{"compound": "strontium bismuth niobate", "space_group": "Cmc2₁, orthorhombic", "method": "HSE06 (on a learned potential's structures, which DFT didn't relax again where its forces were small, with any size correction from that potential's own relaxations, and in HSE06's lattice)", "remark": "here with no correction for the supercell's size", "O vacancy migration barrier along the lowest-energy path (HSE06) [eV]": 0.51}
{"compound": "Mo-Zn compound MoZn₇", "space_group": "Fm-3m, cubic", "method": "r2SCAN", "calculated VBM–CBM gap [eV]": 0.0}
{"compound": "half-Heusler LiMgBi", "method": "r2SCAN", "bulk modulus [GPa]": 35}
{"compound": "FeGeSi₃₀", "space_group": "P1, triclinic", "system": "sulfur interstitial defect (Sᵢ)", "method": "r²SCAN, against HSE06's band edges", "donor transition level below the conduction band minimum [eV]": 0.78, "acceptor level above the VBM [eV]": 0.71, "deepest defect level measured from the nearest band edge [eV]": 0.52}
{"compound": "(105)-oriented Er₅As₄Se surface", "space_group": "Immm, orthorhombic", "method": "r²SCAN+rVV10", "surface energy σ [J/m^2]": 0.9}
{"compound": "La5Ga2Bi", "space_group": "I4/mcm", "method": "r²SCAN+rVV10", "mass density [g/cc]": 6.93, "decomposition energy (negative if stable) [meV atom⁻¹]": 10, "cohesive energy E_c [eV atom⁻¹]": 4.43, "N(E_F) [per eV per atom]": 0.72}
{"compound": "YNbN2", "space_group": "P63/mmc", "method": "r²SCANh", "atomic volume [Å³ per atom]": 12}
{"compound": "PbNb2O6", "space_group": "C2/c", "experimental value": "PbNb2O6 (R3m): volume = 13.62 Å³/atom (diffraction)", "method": "HSE06", "atomic volume [Å³ per atom]": 13}
{"compound": "schiavinatoite (NbBO₄)", "experimental value": "volume = 8.81 Å³/atom (diffraction)", "method": "r²SCAN+rVV10", "atomic volume [Å³ per atom]": 9}
{"compound": "InGaTe (indium gallium telluride)", "space_group": "P2₁/m, monoclinic", "method": "r2SCAN", "mass density [g/cc]": 5.86, "decomposition energy (negative if stable) [meV atom⁻¹]": 112, "cohesive energy E_c [eV atom⁻¹]": 2.71, "N(E_F) [per eV per atom]": 0.04}
{"compound": "Nd5SnTe5", "space_group": "C2/m", "method": "r²SCAN+rVV10", "bulk modulus [GPa]": 48}
{"compound": "Ag2HgSiO4", "space_group": "I-4", "system": "(101) surface", "method": "r2SCAN", "remark": "perhaps lowered by a distortion", "surface energy σ [J/m^2]": 0.5}
{"compound": "Mn-Fe-Co compound Mn₆FeCo₅", "space_group": "Immm, orthorhombic", "method": "r2SCAN", "maximum local moment m_max [Bohr magnetons]": 3.18, "saturation magnetization [T]": 1.89, "magnitude of the spin polarization at the Fermi level [%]": 88}
{"compound": "Zr-W-Mo compound ZrWMo", "space_group": "Imma, orthorhombic", "method": "r2SCAN", "enthalpy of formation [eV atom⁻¹]": -0.1}
{"compound": "Zn₃BeTe₄ (zinc beryllium telluride)", "space_group": "P-43m, cubic", "method": "HSE06", "calculated minimum direct energy gap [eV]": 2.72, "calculated E_gap with SO coupling [eV]": 2.41}
{"compound": "K₄ZrO₄ (potassium zirconium oxide)", "space_group": "P-1, triclinic", "method": "r²SCAN+rVV10", "enthalpy of formation [eV atom⁻¹]": -2.3}
{"compound": "Cu2In2TeS3", "space_group": "C2", "method": "a search for surface states (r²SCAN)", "remark": "may differ on a face or cut of like energy; a narrow gap among heavy atoms, without spin-orbit coupling", "calculated band gap narrowing due to unoccupied surface states [eV]": 0.00, "calculated energy by which filled surface states extend into the bandgap [eV]": 0.00, "calculated part of the energy gap E_g taken up by surface states [eV]": 0.00}
{"compound": "NdHoZr2O7", "space_group": "Imma", "method": "r2SCAN", "atomic volume [Å³ per atom]": 13}
{"compound": "GdWO₄Cl", "space_group": "C2/m, monoclinic", "method": "r2SCAN", "enthalpy of formation [eV atom⁻¹]": -2.8}
{"compound": "KCu₂TaSe₄ (potassium copper tantalum selenide)", "space_group": "Ama2, orthorhombic", "method": "HSE06", "calculated VBM–CBM gap [eV]": 2.5}
{"compound": "magnesium metagermanate ilmenite", "method": "PBEsol-1/2", "direct–fundamental bandgap difference ΔE_g (PBEsol-1/2) [eV]": 0.14}
{"compound": "Mn-Ru compound MnRu₃", "space_group": "P6₃/mmc, hexagonal", "system": "(10-13) surface plane", "method": "r2SCAN", "E_vac − E_F [eV]": 4.4}
{"compound": "CuIn₅Te₈ (copper indium telluride)", "space_group": "C2, monoclinic", "method": "r2SCAN", "bulk modulus [GPa]": 27}
{"compound": "Sc₄Sb₃Te", "space_group": "P6₃/mmc, hexagonal", "method": "r²SCAN+rVV10", "weighted surface energy of the Wulff shape [J/m^2]": 1.07, "flatness of the equilibrium crystal shape": 1.05, "elongation of the Wulff shape": 1, "equilibrium crystal shape (ECS) sphericity Ψ": 0.96, "formation energy at a particle size of 5 nm [eV atom⁻¹]": -1.002}